Simulation summary

RbAsS₂ (Cc, #9), +2% biaxial strain parallel to (010), zero out-of-plane strain
functional: DFT-r2SCAN
remark: without LO-TO splitting
maximum zone-center phonon frequency (no LO-TO splitting): 435 cm⁻¹

GaSc₂N₃ (Cmcm, #63)
functional: DFT-r2SCAN
remark: without LO-TO splitting
maximum zone-center phonon frequency (no LO-TO splitting): 636 cm⁻¹

GaZn₂AuSr (Imm2, #44)
functional: PET-MAD-S 1.6 (machine-learned potential)
remark: without LO-TO splitting
maximum zone-center phonon frequency (no LO-TO splitting): 178 cm⁻¹

Mn3Ga (Fm-3m)
functional: DFT (LDA)
remark: without LO-TO splitting
maximum zone-center phonon frequency (no LO-TO splitting): 280 cm⁻¹

AlZr₆O (R3̄, #148)
functional: DFT-HSE06
remark: without LO-TO splitting
maximum zone-center phonon frequency (no LO-TO splitting): 456 cm⁻¹

LiLa2CuO2Se2 (P-4m2)
functional: DFT-PBEsol
remark: without LO-TO splitting
maximum zone-center phonon frequency (no LO-TO splitting): 453 cm⁻¹

SnAu₈ (I4/mmm, #139)
functional: DFT-r2SCAN
remark: without LO-TO splitting
maximum zone-center phonon frequency (no LO-TO splitting): 121 cm⁻¹

AgRbBr₂ (P4/nmm, #129), cell parameters taken from CsAgBr₂
functional: DFT-r2SCAN
remark: without LO-TO splitting
maximum zone-center phonon frequency (no LO-TO splitting): 152 cm⁻¹

BiSr₃Br₃ (Pm3̄m, #221)
functional: DFT-HSE06
remark: without LO-TO splitting
maximum zone-center phonon frequency (no LO-TO splitting): 149 cm⁻¹

Ca₂SCl₂ (P3̄m1, #164)
functional: HSE06+D3
remark: without LO-TO splitting
maximum zone-center phonon frequency (no LO-TO splitting): 292 cm⁻¹

GaIr₃YGd (R3m, #160), at 4 GPa
functional: DFT-r2SCAN
remark: without LO-TO splitting
maximum zone-center phonon frequency (no LO-TO splitting): 281 cm⁻¹

AlAsGeSe (P3m1)
functional: rVV10
remark: without LO-TO splitting
maximum zone-center phonon frequency (no LO-TO splitting): 389 cm⁻¹

Al₄CuNi₂Co (Pmmm, #47)
functional: DFT-HSE06
remark: without LO-TO splitting
maximum zone-center phonon frequency (no LO-TO splitting): 373 cm⁻¹

wurtzite indium monoarsenide, uniaxially strained by +1.6% along [0001], zero transverse strain
functional: PET-MAD-S 1.6+D3(BJ) (machine-learned potential)
remark: without LO-TO splitting
maximum zone-center phonon frequency (no LO-TO splitting): 210 cm⁻¹
lab value: InAs (P63mc): highest zone-centre phonon 217.2 cm⁻¹ (nanostructure, 78 K, Raman scattering)

SnBi₁₂O₂₀ (I23, #197)
functional: DFT-PBEsol
remark: without LO-TO splitting
maximum zone-center phonon frequency (no LO-TO splitting): 619 cm⁻¹

Cd₂MgS₂Te (P3m1, #156), +4.5% (0001) biaxial strain
functional: DFT-PBEsol
remark: without LO-TO splitting
maximum zone-center phonon frequency (no LO-TO splitting): 286 cm⁻¹

ordered MgSe₀.₅Te₀.₅ (R3̄m, #166)
functional: MACE-MPA-0+D3(BJ) (machine-learned potential)
remark: without LO-TO splitting
maximum zone-center phonon frequency (no LO-TO splitting): 295 cm⁻¹

AlB2-type niobium diboride (P6/mmm, #191), -0.8% (101̄0) biaxial strain
functional: DFT-HSE06
remark: without LO-TO splitting
maximum zone-center phonon frequency (no LO-TO splitting): 834 cm⁻¹

HgBe4S5 (I-4m2)
functional: DFT-HSE06
remark: without LO-TO splitting
maximum zone-center phonon frequency (no LO-TO splitting): 647 cm⁻¹

CrBaO₃ (Pm3̄m, #221), cell parameters taken from BaMoO₃
functional: MACE-MPA-0 (machine-learned potential)
remark: without LO-TO splitting
maximum zone-center phonon frequency (no LO-TO splitting): 318 cm⁻¹

ZnCu₂SiS₃Se (Cm, #8)
functional: PET-MAD-S 1.6+D3(BJ) (machine-learned potential)
remark: without LO-TO splitting
maximum zone-center phonon frequency (no LO-TO splitting): 477 cm⁻¹

YRh2NiB (P4/mmm)
functional: HISS
remark: without LO-TO splitting
maximum zone-center phonon frequency (no LO-TO splitting): 506 cm⁻¹

ZrTiAs2O (C2/m)
functional: DFT-PBEsol
remark: without LO-TO splitting
maximum zone-center phonon frequency (no LO-TO splitting): 590 cm⁻¹

Co₂NbZr₂ (Immm, #71)
functional: DFT-r2SCAN
remark: without LO-TO splitting
maximum zone-center phonon frequency (no LO-TO splitting): 247 cm⁻¹